When 1T-SnSe2 (P-3m1) (+3% uniaxial strain along [11-20]) is calculated with rVV10 (remark: without LO-TO splitting), the highest zone-center phonon is 214 cm-1. We ran r²SCAN on rhombohedral La₄Sr₃O₉ (R32, #155) (fixed Ba₃La₄O₉ cell) (remark: without LO-TO splitting) and found that its highest zone-center phonon is 557 cm-1. We ran PBEsol on orthorhombic Al₂RuZr (Cmcm, #63) (remark: without LO-TO splitting) and found that its highest zone-center phonon is 371 cm-1. We ran r²SCAN on tetragonal InRhIrTi (I4̄m2, #119) (remark: without LO-TO splitting) and found that its highest zone-center phonon is 241 cm-1. We ran MACE-MPA-0 (machine-learned potential) on monoclinic CdNaCsO₂ (C2/m, #12) (remark: without LO-TO splitting) and found that its highest zone-center phonon is 436 cm-1. When tetragonal Al₆GaAs₇ (I4̄m2, #119) is calculated with PET-OMat-S (machine-learned potential) (remark: without LO-TO splitting), the highest zone-center phonon is 384 cm-1. We ran HSE06 on tetragonal Mg₂RuSc₂ (I4/mmm, #139) (remark: without LO-TO splitting) and found that its highest zone-center phonon is 307 cm-1. We ran PET-OMat-S+D3(BJ) (machine-learned potential) on BeZn2SeTe2 (P3m1) (remark: without LO-TO splitting) and found that its highest zone-center phonon is 522 cm-1. We ran PBEsol on Ag3SeF2 (Immm) (remark: without LO-TO splitting) and found that its highest zone-center phonon is 241 cm-1. We ran PBEsol on hexagonal Ga₃Pd₂Sr (P6/mmm, #191) (remark: without LO-TO splitting) and found that its highest zone-center phonon is 231 cm-1. When orthorhombic SnGaCu (Fmmm, #69) is calculated with PET-OMat-S (machine-learned potential) (remark: without LO-TO splitting), the highest zone-center phonon is 182 cm-1. We ran HISS on trigonal Sn₂GePb₉ (P3m1, #156) (remark: without LO-TO splitting) and found that its highest zone-center phonon is 183 cm-1. We ran r²SCAN on Mg2HfO4 (C2/m) (-2.25% biaxial strain in the (100) plane) (remark: without LO-TO splitting) and found that its highest zone-center phonon is 757 cm-1. We ran PBEsol on YAlSi2 (P-3m1) (remark: without LO-TO splitting) and found that its highest zone-center phonon is 396 cm-1. We ran SevenNet-l3i5 (machine-learned potential) on monoclinic Sn₂CdPb₃S₆ (C2/m, #12) (remark: without LO-TO splitting) and found that its highest zone-center phonon is 244 cm-1. We ran WC on orthorhombic ZnPb₃Se₄ (Amm2, #38) (remark: without LO-TO splitting) and found that its highest zone-center phonon is 171 cm-1. We ran PBEsol on orthorhombic CaGe (Cmcm, #63) (+1.5% (001) biaxial strain) (remark: without LO-TO splitting) and found that its highest zone-center phonon is 218 cm-1. When orthorhombic Al₂PtIr (Cmmm, #65) is calculated with MACE-MPA-0 (machine-learned potential) (remark: without LO-TO splitting), the highest zone-center phonon is 310 cm-1. We ran BLYP on tetragonal Zn₃CdO₄ (P4̄m2, #115) (remark: without LO-TO splitting) and found that its highest zone-center phonon is 511 cm-1. We ran r²SCAN on monoclinic TaTl₂RbO₄ (Cm, #8) (remark: without LO-TO splitting) and found that its highest zone-center phonon is 853 cm-1. When monoclinic NaO₃ (P2₁, #4) (uniaxial ε_[001] = +1%, ε⊥ = 0) is calculated with PBEsol (remark: without LO-TO splitting), the highest zone-center phonon is 1066 cm-1. When tetradymite-type Sb₂SeTe₂ (shear strain of +2.25% between the [11̄00] and [0001] directions) is calculated with r²SCAN+D3(BJ) (remark: without LO-TO splitting), the highest zone-center phonon is 185 cm-1. As measured, unstrained Sb2SeTe2 (rhombohedral tetradymite-type, R-3m) has a highest zone-centre phonon of 168 cm⁻¹ (300 K, polarised micro-Raman). We ran r²SCAN+D3(BJ) on TiSnS2Se2 (Pm) (at 4 GPa) (remark: without LO-TO splitting) and found that its highest zone-center phonon is 346 cm-1. When anti-CdI2-type Ti₂O (+1% uniaxial deformation along [11̄00]) is calculated with PBEsol (remark: without LO-TO splitting), the highest zone-center phonon is 502 cm-1. When Nb2ZnGa5 (Cmmm) is calculated with HSE06 (remark: without LO-TO splitting), the highest zone-center phonon is 268 cm-1. When cubic ZnPbCs₂F₆ (Fm3̄m, #225) is calculated with PBEsol (remark: without LO-TO splitting), the highest zone-center phonon is 447 cm-1. When orthorhombic Pd₅CoGeSi₂ (Amm2, #38) is calculated with MACE-MPA-0 (machine-learned potential) (remark: without LO-TO splitting), the highest zone-center phonon is 366 cm-1. We ran PET-MAD-S 1.6 (machine-learned potential) on RhPd2In3 (P4/mmm) (remark: without LO-TO splitting) and found that its highest zone-center phonon is 166 cm-1. We ran PET-OMat-S (machine-learned potential) on spinel In₂CdO₄ (Fd3̄m, #227) (uniaxial ε_[001] = +1%, ε⊥ = 0) (remark: without LO-TO splitting) and found that its highest zone-center phonon is 554 cm-1. When Cd3Zn2Te5 (R3m) is calculated with PET-MAD-S 1.6+D3(BJ) (machine-learned potential) (remark: without LO-TO splitting), the highest zone-center phonon is 194 cm-1. We ran PBEsol on CsOsF6 (R-3m) (+3.6% shear strain between [1-100] and [11-20]) (remark: without LO-TO splitting) and found that its highest zone-center phonon is 664 cm-1. When tetragonal AgCu₃Cl₄ (I4̄2m, #121) (+1.6% (001) biaxial strain) is calculated with GFN1-xTB (tight binding) (remark: without LO-TO splitting), the highest zone-center phonon is 248 cm-1.